Q: What does DFT (PBEsol) give for InGa2AlP4 [P-42m] (+1% biaxial strain in the (001) plane, other dimensions held) (remark: doubtful)?
A: The static dielectric constant is 12.8.

Task: estimate the HISS result for intermetallic PtAg2Cu3 [P2/m, monoclinic].
Answer: calculated band gap Eg 0.00 eV

Task: estimate the rigid-ion Morse (force field) result for normal spinel MgAl2O4 (-1% [110] uniaxial strain).
Answer: ΔE vs. the undeformed cell 0.664 meV atom⁻¹ and uniaxial tensile stress (negative in compression) -2.290 GPa

Task: estimate the DFT (r2SCAN) result for the indium telluride InTe [Fm-3m, cubic] ((111) in-plane biaxial strain of -2.4%).
Answer: cell volume per atom 29.5 A^3/atom
Measurements on unstrained InTe (Fm-3m) find a volume of 29.22 Å³/atom (diffraction).

Task: estimate the vdW-DF-cx result for YRuSi [P4/nmm] (on the lattice of YFeSi).
Answer: calculated band gap Eg 0.00 eV

Task: estimate the PET-OMAD-S (machine-learned potential) result for ScTaP2 [I41/amd].
Answer: cell volume per atom 16.5 A^3/atom

Task: estimate the DFT (PBEsol) result for Cd7Se2Te5 [C2/m, monoclinic].
Answer: bulk modulus 57 GPa

Q: What does r2SCAN+D3(BJ) give for Ir4SeS3F4 [R3m, rhombohedral]?
A: The enthalpy of formation is -0.96 eV/atom.